{"compound": "MgCd3Se2Te2", "space_group": "P3m1", "method": "PET-OMat-S (machine-learned potential)", "formation energy [eV/atom]": -0.65}
{"compound": "orthorhombic tridymite (SiO2)", "space_group": "C2221", "system": "+1% uniaxial strain along [010]", "method": "DFT (LDA)", "remark": "doubtful", "hole effective mass (harmonic mean over directions) [mₑ]": 2.286}
{"compound": "In3AlP4", "space_group": "P-4m2", "method": "HSE03", "theoretical E_gap [eV]": 1.82, "measured": "In3AlP4 (alloy, P63mc): band gap 2.05 eV (nanostructure, 300 K, cathodoluminescence)"}
{"compound": "Ba2PbHf3O9", "space_group": "P4/mmm", "method": "MACE-MPA-0 (machine-learned potential)", "bulk elastic modulus [GPa]": 166}
{"compound": "Au4NF", "space_group": "P-43m", "method": "PET-MAD-S 1.6 (machine-learned potential)", "remark": "without LO-TO splitting", "highest Γ-point phonon frequency [1/cm]": 666}
{"compound": "γ-CuCl", "system": "+1% uniaxial strain along [001]", "method": "DFT-PBEsol", "strain energy [meV/atom]": 0.102, "uniaxial stress σ (positive in tension) [GPa]": 0.177}
{"compound": "Ga2AlN3", "space_group": "P3m1", "system": "+3% biaxial strain in the (0001) plane, other dimensions held", "method": "DFT-PBEsol", "softest optical mode frequency at q = 0 (negative if unstable) [1/cm]": 125.4}
{"compound": "TaNbSe3", "space_group": "P21/m", "method": "RPBE", "density of electronic states g(E) within roughly 0.2 eV on either side of the Fermi level [states/eV per atom]": 0.443}
{"compound": "Sc2O3", "space_group": "R-3c", "system": "-1% uniaxial strain along [1-100]", "method": "DFT-PBEsol", "theoretical E_gap [eV]": 4.22, "measured": "unstrained Sc2O3 (cubic, Ia-3): band gap 6.0 eV"}
{"compound": "YGaAl2N4", "space_group": "P-42m", "method": "HSE06@PBE", "theoretical E_gap [eV]": 3.07}
{"compound": "MgBrI", "space_group": "P3m1", "system": "-1.6% uniaxial strain along [11-20]", "method": "PBE+D3(BJ)", "volume [Å3/atom]": 29.6}
{"compound": "ε-FeSi", "space_group": "P213", "method": "hybrid DFT (HSE06)", "remark": "doubtful: the step to a band edge, which was taken from another method's bands, may not hold here", "theoretical E_gap [eV]": 1.44, "measured": "band gap 0.06 eV (ε, B20)"}
{"compound": "CSi4", "space_group": "R3m", "method": "DFT-PBEsol", "volume [Å3/atom]": 15.7}
{"compound": "α-Si3N4", "system": "-0.75% biaxial strain in the (0001) plane", "method": "DFT (LDA)", "conduction-band effective mass [mₑ]": 0.68, "measured": "Si3N4 (amorphous): electron mass 0.5 m_e (film, approximate value)"}
{"compound": "La2YAl3O9", "space_group": "P4/mmm", "method": "DFT-PBE", "softest optical mode frequency at q = 0 (negative if unstable) [1/cm]": -92.17}
{"compound": "Mg3CdS4", "space_group": "P-43m", "method": "DFT-PBEsol", "low-frequency dielectric constant": 7.2}